Calculated properties

crystal	symmetry	case	theory	remark	result	experiment
TiO2 in the rutile structure with Ti partially replaced by Sc and W (2 and 1, respectively, in 8 formula units)	-	lowest arrangement found, stress-free, space group Imm2, the ideal rutile cell's axes a ≤ b	LDA	not checked against measurements	a-axis lattice constant 4.609 Å; length of lattice vector b 4.609 Å; c-axis length 2.993 Å; cell volume per formula unit 31.79 Å3; greatest deviation of any interaxial angle from 90° 0.9 °	-
wurtzite AlN doped with 16.7% La on the cation sites	-	(0001) film at -1% biaxial strain, one quasi-random Al40La8N48 cell	GGA-PBEsol	not checked against measurements	a-axis lattice constant 3.218 Å; unit-cell parameter c 5.224 Å	-
NaLuPd6O8	Pm-3	-	r²SCAN	-	cell parameter a 5.742 Å	-
ZrO2:Lu (Pca2₁, 18.8% cation-site substitution, 4.69% of O sites vacant for charge balance)	-	stress-free, one quasi-random Zr26Lu6O61 cell	LDA	not checked against measurements; the polar phase is strongly distorted	a-axis lattice constant 5.163 Å; unit-cell dimension along the b axis 5.072 Å; unit-cell parameter c 5.079 Å	-
random zinc-blende ZnSe0.5Te0.5 alloy	-	-	r²SCAN	-	lattice parameter (a) 5.893 Å; average Se-Zn bond length 2.483 Å; average Te-Zn bond length 2.625 Å	-
B2 PdCu	Pm-3m	-	r²SCAN	-	cell parameter a 2.980 Å	a = 2.988 Å
polar orthorhombic (Pca21) ZrO2 with In on 12.5% of the cation sites and Ta on 12.5% of the cation sites	-	stress-free, one quasi-random Zr24In4Ta4O64 cell	LDA	not checked against measurements	a-axis lattice constant 5.210 Å; unit-cell dimension along the b axis 5.000 Å; unit-cell parameter c 5.028 Å	-
wurtzite GaN with Gd on 8.33% of the cation sites	-	(0001) film at +1% biaxial strain, one quasi-random Ga44Gd4N48 cell	LDA	not checked against measurements	a-axis lattice constant 3.241 Å; unit-cell parameter c 5.147 Å	-